## ordered KTa₀.₇₅Nb₀.₂₅O₃ in Im3̄m, #229
DFT (r2SCAN) results
lattice constant a: 7.983 Å

## In3Al3PAs5 in P1, N substituting for P, 1 in 4
DFT (r2SCAN) results
lattice constant a: 4.114 Å
lattice constant b: 8.181 Å
lattice constant c: 9.197 Å
mean distance from the doped site to its 4 nearest neighbours: 2.141 Å
change in volume per atom: -2.302 %

## calcium titanate-type MgAl₂O₄, Pt replacing Al (Pt_Al), substitution level 1/12
hybrid DFT (HSE06) results
lattice constant a: 2.809 Å
lattice constant b: 9.249 Å
lattice constant c: 9.391 Å
mean distance from the doped site to its 6 nearest neighbours: 2.078 Å
change in volume per atom: 2.661 %

## CsCl-type CoSi
DFT (PBEsol) results
lattice constant a: 2.754 Å

## ScMnF₅ in C2/c, #15, In replacing Mn (In_Mn), substitution level 1/4
hybrid DFT (HSE06) results
lattice constant a: 8.980 Å
lattice constant b: 6.643 Å
lattice constant c: 7.848 Å
mean distance from the doped site to its 4 nearest neighbours: 2.195 Å
change in volume per atom: 3.981 %

## wurtzite ZnS in P63mc, Re substituting for Zn, 1 in 24
DFT (r2SCAN) results
lattice constant a: 3.812 Å
lattice constant c: 6.233 Å
mean distance from the doped site to its 4 nearest neighbours: 2.317 Å
change in volume per atom: 0.099 %

## L12 CrPt3 in Pm-3m, Au substituting for Pt, 1 in 24
DFT (r2SCAN) results
lattice constant a: 3.901 Å
mean distance from the doped site to its 12 nearest neighbours: 2.781 Å
change in volume per atom: 0.557 %

## FeZnO₃ in R3̄, #148, Cd replacing Zn (Cd_Zn), substitution level 1/8
DFT (r2SCAN) results
lattice constant a: 5.040 Å
lattice constant c: 13.86 Å
change in volume per atom: 2.232 %

## rock-salt SnSe in Fm-3m
DFT (PBEsol) results
lattice constant a: 5.945 Å
lab value: a = 6.02 Å (cF8)

## ordered RbMg₀.₅Cd₀.₅F₃ in P4/mmm, #123
DFT (r2SCAN) results
lattice constant a: 5.962 Å
lattice constant c: 4.282 Å

## ordered BaMg₂In₁.₅Ga₀.₅ in P4̄m2, #115
DFT (r2SCAN) results
lattice constant a: 4.881 Å
lattice constant c: 12.23 Å

## Ag₁₃In₂ in P1̄, #2
DFT (r2SCAN) results
lattice constant a: 5.113 Å
lattice constant b: 7.193 Å
lattice constant c: 7.759 Å
density: 10.11 g/cm³
mean distance to the nearest neighbour: 2.882 Å
shortest distance between two atoms: 2.861 Å

## TaSi₂ in P3₂12, #153, Ni replacing Ta (Ni_Ta), substitution level 1/9
DFT (r2SCAN) results
lattice constant a: 4.738 Å
lattice constant c: 6.575 Å
change in volume per atom: -1.031 %

## cubic SrTiO3 in Pm-3m, Ni substituting for Ti, 25% Ni
hybrid DFT (HSE06) results
lattice constant a: 3.852 Å
mean distance from the doped site to its 6 nearest neighbours: 1.884 Å
change in volume per atom: -3.271 %

## L12 Pt₃Sn in Pm3̄m, #221, Cu replacing Sn (Cu_Sn), with 25% copper
DFT (r2SCAN) results
lattice constant a: 3.985 Å
mean distance from the doped site to its 12 nearest neighbours: 2.788 Å
change in volume per atom: -2.948 %

## langasite Ba₃Fe₃Si₂TaO₁₄
hybrid DFT (HSE06) results
remark: not the ground state
lattice constant a: 8.597 Å
lattice constant c: 5.233 Å
lab value: a = 8.523, c = 5.235 Å (295 K, X-ray powder diffraction)